First-principles data

| Formula | Symmetry | System | Method | Remark | Volume per atom [Å^3/atom] | experiment |
|---|---|---|---|---|---|---|
| tetragonal NiAl4Ge | #123 | - | HSE06 hybrid DFT | - | 16.7 | - |
| monoclinic MgBi2F8 | #12 | - | SevenNet-l3i5 (machine-learned potential) | - | 14.6 | - |
| orthorhombic TeO2 | #43 | -1% uniaxial strain parallel to [010] | SOGGA | doubtful: it relaxed to a cell whose proportions differ from the given one's by over 8% | 15.1 | unstrained TeO2 (P41212): volume 14.70 Å³/atom (diffraction) |
| monoclinic ordered PbSnSe0.5S0.5Te | #6 | - | N12 | - | 29.9 | - |
| tetragonal PtCdAgZn | #99 | - | r2SCAN meta-GGA | - | 16.7 | - |
| trigonal Rb2NaAlF6 | #164 | - | mBEEF | - | 17.3 | - |
| cubic WRu2Zn | #225 | under 5 GPa pressure | LAK | - | 14.2 | - |
| rhombohedral YZrP2 | #166 | - | DFT-LDA | - | 19.4 | - |